Simulation summary

Crystal & Symmetry & Case & Functional & Remark & Result & lab value \\
\hline
K2Li2ThS4 & C2/m & - & r²SCAN+D4+SOC & - & heat of formation -1.86 eV per atom & - \\
Ga2RbCsO4 & I-4 & - & r²SCAN+D4 & - & CBM effective mass 0.36 m0 & - \\
Hf2Nb2CN3 & P-3m1 & - & SevenNet-0 (machine-learned potential) & - & elastic constant C44 106.4 GPa; Voigt-Reuss-Hill Poisson ratio ν_VRH 0.355; vL (polycrystal) 6.363 km/s; isotropic aggregate VS 3.020 km/s; Debye temperature ΘD from the average sound velocity 447.4 K & - \\
calcium oxide (CaO) & - & under uniaxial strain of -0.8% in the [110] direction & r²SCAN+D3(BJ) & - & low-frequency dielectric constant 13.4 & unstrained CaO (NaCl type, Fm-3m): static permittivity = 12 \\
Zn2AgZr3 & P4/mmm & - & r2SCAN & doubtful: it relaxed to a cell whose proportions differ from the given one's by over 8% & volume per atom 18.9 Å³ per atom & - \\
ZnCa2Te3 & P-3m1 & - & LDA & - & hole eff. mass (directional harmonic avg.) 0.278 m0; Voigt–Reuss–Hill shear modulus 24.21 GPa; Young's modulus (Voigt–Reuss–Hill average) 62.91 GPa; elastic constant C11 79.73 GPa; elastic constant C12 39.58 GPa & - \\
PtMoHf2 & Fm-3m & - & HSE06 & without LO-TO splitting & ω_max(Γ) 203 cm-1 & - \\
SnCr2 & I4/mmm & - & r2SCAN & - & density of states within about 0.2 eV of the Fermi energy 0.792 states/eV per atom; avg. Fermi velocity vF 3.439 10⁵ m/s; Voigt–Reuss–Hill shear modulus 93.05 GPa; Young's modulus (Voigt–Reuss–Hill average) 239.8 GPa; elastic constant C11 319.9 GPa; elastic constant C12 105.1 GPa & - \\
strontium pyrophosphate (Sr2P2O7) & C2/m & +1.12% [001]/[010] shear strain & r2SCAN & - & lowest optical phonon frequency at Γ (imaginary shown as negative) 50.54 cm-1; mean high-frequency relative permittivity 2.567; mean long-wavelength refractive index 1.602 & - \\
IrFe5 & C2/m & - & r²SCAN+rVV10 & - & calculated band gap 0.00 eV & - \\
AgInLa4S8 & F-43m & - & PBEsol & - & bulk modulus K 56 GPa & - \\
Ir5GaAl4 & P4/mmm & - & r2SCAN & - & phonon-limited basal-plane resistivity at 300 K 4.685 μΩ-cm; ρc (phonon-limited, 300 K) 5.102 μΩ-cm; electron-phonon interaction constant lambda 0.122; electron MFP at 300 K 80.96 nm & - \\
InHg2CuSe4 & Cm & - & vdW-DF3-opt1 & - & lowest optical phonon frequency at Γ (imaginary shown as negative) 16.58 cm-1 & - \\
6H-CdI2 & P3m1 & - & HSE06+D3(BJ) & - & volume per atom 34.1 Å³ per atom & CdI2 (R-3m): volume = 35.47 Å³/atom (diffraction) \\
Zn2Ag2ZrSr & P-3m1 & - & GAM & - & volume per atom 23.5 Å³ per atom & - \\
NiRu5 & P-6m2 & - & mBEEF & - & calculated band gap 0.00 eV & - \\
SnH3Cl & Cmc21 & at 4 GPa & HSE06+D3 & - & volume per atom 14.6 Å³ per atom & - \\
CuPtSr2 & R3m & - & PBEsol & - & elastic constant C13 10.12 GPa; elastic constant C33 28.69 GPa; elastic constant C44 5.31 GPa; Voigt-Reuss-Hill Poisson ratio ν_VRH 0.319; vL (polycrystal) 2.712 km/s; isotropic aggregate VS 1.399 km/s & - \\
Al2SrSb2 & R-3m & - & PET-OMat-S (machine-learned potential) & - & Voigt–Reuss–Hill shear modulus 26.27 GPa; Young's modulus (Voigt–Reuss–Hill average) 65.25 GPa; elastic constant C11 84.66 GPa; elastic constant C12 21.71 GPa; elastic constant C13 25.66 GPa; elastic constant C33 65.25 GPa & - \\
SnAl3Ta2 & Fmmm & - & HSE06 & - & calculated band gap 0.00 eV & - \\
CrW2S4Se2 & P3m1 & - & HSE06 & - & calculated minimum direct band gap 1.192 eV; hole eff. mass (directional harmonic avg.) 0.925 m0 & - \\
actinium oxide (Ac2O3) & P-3m1 & at 4 GPa & HSE06 & - & volume per atom 17.5 Å³ per atom & Ac2O3 (P-3m1) at ambient pressure: volume = 18.16 Å³/atom (diffraction) \\
Mg5ZnTe6 & P-31m & - & OFR2 & - & heat of formation -0.78 eV per atom & - \\
PbSn2Si & P-6m2 & under uniaxial strain of -1% in the [0001] direction & HSE06 & - & volume per atom 32.1 Å³ per atom & - \\